When orthorhombic La2Co2PbGe3Si2 (space group Ima2) is calculated with DFT (PBEsol), the volume is 19 Å³ per atom.
When tetragonal barium niobium oxide (Ba2Nb5O9) (space group P4/mmm) is calculated with r2SCAN+D3(BJ)+SOC, the volume is 13 Å³ per atom. Experimentally, it has a volume of 13.29 Å³/atom (diffraction).
We ran HISS on hexagonal intermetallic LaMgGa (space group P63/mmc) and found that its volume is 26 Å³ per atom. When LaMgGa (P-62m) is measured, the volume is 25.56 Å³/atom (diffraction).
We ran DFT (PBEsol) on cubic perovskite CsPbBr3 (+0.5% [110] uniaxial strain) and found that its volume is 41 Å³ per atom. In experiments on unstrained CsPbBr3 (Pm-3m), the volume is 40.45 Å³/atom (diffraction).
We ran DFT (r2SCAN) on Cu2InGaS4 (space group I-42m) (at 4.5 GPa) and found that its volume is 19 Å³ per atom.
We ran DFT (PBEsol) on monoclinic intermetallic Y8CoAg2 (space group C2/m) and found that its volume is 25 Å³ per atom.
We ran MEAM (force field) on tetragonal intermetallic Pt4Ni5 (space group I4/mmm) and found that its volume is 13 Å³ per atom.
We ran DFT (r2SCAN) on monoclinic intermetallic Ni3Pd3Sn2 (space group P21/m) and found that its volume is 14 Å³ per atom.
When monoclinic intermetallic Zn7Al3 (space group C2/m) is calculated with DFT (PBEsol), the volume is 15 Å³ per atom.
When orthorhombic cobalt boride (Co2B) (space group Fddd) (spin-unpolarized) is calculated with DFT (PBEsol), the volume is 8 Å³ per atom. Experimentally, Co2B (I4/mcm) has a volume of 8.85 Å³/atom (diffraction).
When hexagonal intermetallic LaPd (space group P63/mmc) is calculated with DFT (r2SCAN), the volume is 27 Å³ per atom.
We ran MACE-MPA-0 (machine-learned potential) on orthorhombic Pb3Hg2Se2Te3 (space group Immm) and found that its volume is 31 Å³ per atom.
When Sc3O (space group P6322) (+1.5% biaxial strain in the (0001) plane) is calculated with DFT (PBEsol), the volume is 18 Å³ per atom.
We ran DFT (PBEsol) on tetragonal intermetallic MoCuAl2 (space group P4/mmm) (ε_biax = +1.2% in the (100) plane) and found that its volume is 14 Å³ per atom.
When trigonal intermetallic IrCo5Ni4 (space group P3m1) is calculated with DFT (r2SCAN), the volume is 11 Å³ per atom.
When orthorhombic indium gallium aluminum antimonide (In2Ga2AlSb5) (space group C2221) (ε_biax = +1% in the (001) plane) is calculated with DFT (PBEsol), the volume is 31 Å³ per atom.
When hexagonal vanadium selenide (VSe) (space group P63/mmc) (+1.6% [1-100] uniaxial strain) is calculated with SevenNet-l3i5 (machine-learned potential) (remark: not the ground state), the volume is 18 Å³ per atom. Measurements on unstrained VSe (P63/mmc) find a volume of 16.59 Å³/atom (diffraction).
We ran DFT (r2SCAN) on tetragonal rubidium tin telluride (RbSnTe2) (space group I4/mcm) and found that its volume is 38 Å³ per atom.
We ran DFT (PBEsol) on In4Al3P4Sb3 (space group R3m) and found that its volume is 27 Å³ per atom.
When CsRbAgBi (space group P21/m) is calculated with DFT (r2SCAN), the volume is 42 Å³ per atom.
We ran DFT (PBEsol) on rhombohedral H4PbPCl3 (space group R3) and found that its volume is 20 Å³ per atom.
When monoclinic intermetallic Pt2CoNiAl6 (space group Pm) is calculated with PET-OMat-S (machine-learned potential), the volume is 15 Å³ per atom.
We ran hybrid DFT (HSE06) on Ga3Te2Se2 (space group C2/m) and found that its volume is 24 Å³ per atom.
We ran DFT (PBEsol) on monoclinic CuGeO3 (space group P21/c) (ε_biax = +3% in the (001) plane) and found that its volume is 11 Å³ per atom. In experiments on unstrained CuGeO3 (Pmma), the volume is 11.95 Å³/atom (diffraction).